Al2AsSb (P-4m2), neutral Sb vacancy, 32-atom cell by DFT (PBEsol) => mean outward shift of the defect site's first shell of neighbours -0.468 Å, largest shift of a host atom 0.655 Å
rock-salt yttrium(III) nitride by DFT-LDA => volume 14.0 Å³/atom; vs experiment: volume 14.65 Å³/atom (diffraction)
ZrN (P63/mmc), neutral Zr vacancy, 36-atom cell, N-rich by r2SCAN meta-GGA => defect formation energy 0.33 eV
rhombohedral elemental antimony (R3̄m), neutral point defect Oᵢ, relative to the pure elements, supercell of 32 atoms by MACE-MPA-0 (machine-learned potential) (remark: doubtful: it relaxed to a cell whose proportions differ from the given one's by over 8%) => defect formation energy -0.96 eV
ordered SnS₀.₅Se₀.₅ (Pmn2₁) by HSE06@PBE => calculated band gap 0.94 eV
ordered GaTe₀.₅Se₀.₅, point defect Sb_Te in a sheet, with 25% antimony and +0.5% equibiaxial strain in the sheet plane by DFT (PBE) (remark: doubtful) => work function 5.64 eV
Fe₂CoPd intermetallic (P4/mmm), (110) surface plane, 7.6 Å thick film by DFT (PBE) => work function 4.39 eV
rhombohedral tetraaluminium tricarbide, neutral point defect Cᵢ, C-rich limit, 28-atom supercell by PBEsol+D3(BJ) (remark: doubtful: it includes the strain energy of another functional's geometry) => defect formation energy 3.71 eV
hafnium(IV) carbide, (001) slab, approx. thickness 9 Å, Nb instead of the outermost Hf by DFT (PBEsol) => work function 3.95 eV
InAl₄P₃As₂ (Imm2) by r2SCAN meta-GGA => lattice constant a 3.976 Å, lattice constant b 3.987 Å, lattice constant c 28.23 Å
ordered Ta₀.₅Nb₀.₅P (010) (Pmm2), 11.6 Å thick film by DFT (PBEsol) => work function 4.76 eV
CsCl-type HfCo (110), 6.6 Å thick film by DFT (PBEsol) (remark: not the ground state) => surface energy 1.93 J/m2
ordered Sn₀.₇₅Si₀.₂₅ (P4̄m2), neutral point defect Snᵢ, periodic cell with 32 atoms by DFT (PBE) => largest shift of a host atom 2.946 Å
body-centered tetragonal elemental tin (110) (I4/mmm), 10.3 Å thick film by PBE+SOC (remark: doubtful: it includes the strain energy of another functional's geometry) => surface energy 0.38 J/m2; vs experiment: Sn (phase not stated): mean surface energy 0.68 J/m² (at melting point)
BiSbSe₂Te, isolated sheet by HSE06 hybrid DFT => ionization energy 6.07 eV
Cd₃SeTe₂ (112̄0) (P3m1), 6.7 Å thick film by DFT-LDA => surface energy 0.38 J/m2
ordered Al₀.₁₂₅Ga₀.₈₇₅N (P3m1) by PBE+D3(BJ) (remark: doubtful: it includes the strain energy of another functional's geometry) => energy of mixing from GaN and AlN in the P63mc structure 1.493 meV/atom
ordered CdS₀.₅Se₀.₅ (112̄0) (P3m1), 8.4 Å thick film by DFT (PBEsol) => surface energy 0.32 J/m2
orthorhombic germanium(II) selenide, isolated sheet, thickness of 2 layers by DFT-LDA => mean electron mass 0.17 m_e
Ga₂NAs (P4̄m2), neutral point defect Ga_As, relative to the pure elements, supercell of 32 atoms by DFT (PBE) (remark: doubtful) => defect formation energy 1.11 eV
molybdic anhydride (Pnna), neutral point defect v_O (next to 2 Mo), Mo-rich limit, 32-atom supercell by DFT (PBEsol) => defect formation energy 1.17 eV
FeTi₂S₄ (iron titanium sulfide) (C2/m), (110) surface plane, 9.5 Å thick film by revPBE (remark: doubtful) => density of states within about 0.2 eV of the Fermi level 0.679 states/eV per atom
SnGeTe₂Se₂, isolated sheet by DFT (PBEsol) => mean distance to the nearest neighbour 2.684 Å, height between the outermost atoms 3.654 Å, lattice constant a 3.736 Å, lattice constant b 6.699 Å, mean distance from Se to its 3 nearest neighbours 2.647 Å, mean distance from Te to its 3 nearest neighbours 2.859 Å
FeCoMnNi intermetallic (P4mm), (110) surface plane, 6.1 Å thick film by DFT (PBE) => net moment 2.19 μB/atom
ordered ThSi₀.₅Ge₀.₅ (Pmc2₁) by PET-MAD-S 1.6 (machine-learned potential) => lowest optical phonon at the zone centre (negative if imaginary) 73.17 cm⁻¹
Ca₄In₄SbAs₃ (R3m) by DFT (PBEsol) => lattice constant a 8.367 Å, lattice constant c 16.40 Å
B2 SiCo (110), 13.8 Å thick film by r2SCAN meta-GGA => density of states within about 0.2 eV of the Fermi level 0.229 states/eV per atom, spin polarisation near the Fermi level 14.39 %, largest spin moment on one atom 0.951 μB
SnPbGe2 (P3m1), (11-20) surface, 6.7 Å film by PBE+D3(BJ) => calculated band gap 0.00 eV
Sn2SeS3, sheet by PET-OMat-S (machine-learned potential) (remark: doubtful: the cell and its end members may not have kept one structure) => energy of mixing from SnSe2 and SnS2 as such sheets 5.071 meV/atom
SnZnSe₂ (tin zinc selenide) (R3m), isolated sheet, thickness of 3 layers by HSE03 (remark: doubtful) => electron affinity 6.56 eV
zinc-blende tin monocarbide (F4̄3m) by r2SCAN meta-GGA (remark: doubtful: it includes the strain energy of another functional's geometry) => energy of formation 0.69 eV/atom
ScInO₃ (scandium indium oxide) (P6₃/mmc) by HSE06 hybrid DFT => calculated widest gap near the Fermi level 3.728 eV, calculated gap between filled and empty levels 3.728 eV